Calculated properties

KTlIn2Cl4 (space group P2/m) was studied in vdW-DF2, where its computed band gap equals 2.36 eV. GaIn3PSb3 (space group R3m, No. 160) (pressurized to 1 GPa) was studied in r²SCAN+D4, where its computed band gap equals 0.00 eV. Within CAM-B3LYP, MgCdSSe (space group P-4m2, No. 115) is found to have a computed band gap of 5.39 eV. ScPd2Cu (space group P4/mmm) was studied in rVV10, where its computed band gap equals 0.00 eV. Within SG4, rock-salt HfC (space group Fm-3m) (+2% biaxial strain in the (111) plane) is found to have a computed band gap of 0.00 eV. the zinc tin phosphide ZnSnP2 (space group P-4m2, No. 115) ((001) in-plane biaxial strain of +1.6%, no out-of-plane cell relaxation) was studied in v2-sregTM, where its computed band gap equals 0.69 eV. When unstrained ZnSnP2 (I-42d) is measured, the band gap is 1.66 eV (298 K, direct). Within DD-r²SCANH, the silver iodide AgI (space group Fm-3m, No. 225) is found to have a computed band gap of 2.17 eV. Measurements on AgI (wurtzite, P63mc) find a band gap of 2.8 eV (300 K). Within HSE06, the cesium copper selenide CsCuSe (space group Cmcm, No. 63) is found to have a computed band gap of 2.54 eV. the barium zinc oxide Ba3ZnO (space group Pm-3m, No. 221) was studied in HSE06, where its computed band gap equals 0.00 eV. Within PBE0, the silver gallium telluride AgGaTe2 (space group I-42d, No. 122) is found to have a computed band gap of 1.76 eV. Experimentally, it has a band gap of 1.32 eV. ZrOHI (space group R-3m, No. 166) was studied in LDA (VWN), where its computed band gap equals 2.05 eV. Zn3Cd2S2Te3 (space group R3m, No. 160) (pressurized to 1.5 GPa) was studied in DD-r²SCANH, where its computed band gap equals 1.24 eV. Within HSEsol, stannite Cu2CdSnSe4 (space group I-42m) (+4.5% uniaxial strain along [001], other dimensions held) is found to have a computed band gap of 0.58 eV. As measured, unstrained Cu2CdSnSe4 (tetragonal, I-42m) has a band gap of 0.96 eV. SiTeS (space group I212121) was studied in r2SCAN, where its computed band gap equals 1.49 eV. the rubidium potassium platinum hydride RbKPtH2 (space group R3m, No. 160) was studied in HSE06, where its computed band gap equals 3.11 eV. Within PBEsol, the barium strontium zinc germanide BaSrZnGe (space group Amm2, No. 38) (lattice parameters set to BaSrSnGe values) is found to have a computed band gap of 0.00 eV. Rb3PTe4 (space group I-43m, No. 217) was studied in TPSSh, where its computed band gap equals 1.44 eV. Within optB88-vdW, SrHN (space group I4mm, No. 107) is found to have a computed band gap of 1.71 eV. the Y-Cu-Ga compound YCu4Ga2 (space group I4/mmm, No. 139) was studied in LDA, where its computed band gap equals 0.00 eV. hexagonal LiO (space group P6_3/mmc, No. 194) (under +1.5% shear between [0001] and [11-20]) was studied in PBE0, where its computed band gap equals 5.12 eV. Experiment gives unstrained LiO (P63/mmc) an optical gap of 3.0 eV (powder, 295 K, UV/Vis diffuse reflectance). CuPb2O2F2 (space group I4/mmm, No. 139) (lattice parameters set to Ba2CuO2F2 values) was studied in HSE06, where its computed band gap equals 0.00 eV. Within PBEsol, the V-Cu-Ga compound V2CuGa (space group P4/mmm, No. 123) is found to have a computed band gap of 0.00 eV. Within HISS, YCaB2O6 (space group R-3, No. 148) (lattice parameters set to BaYB2O6 values) is found to have a computed band gap of 0.00 eV. the iron silicide FeSi (space group Pm-3m, No. 221) ((111) biaxial strain, ε = +1%) was studied in r2SCAN, where its computed band gap equals 0.00 eV. Measurements on FeSi (cubic) find a band gap of 0.06 eV (approximate, at or below 100 K; gap disappears on warming).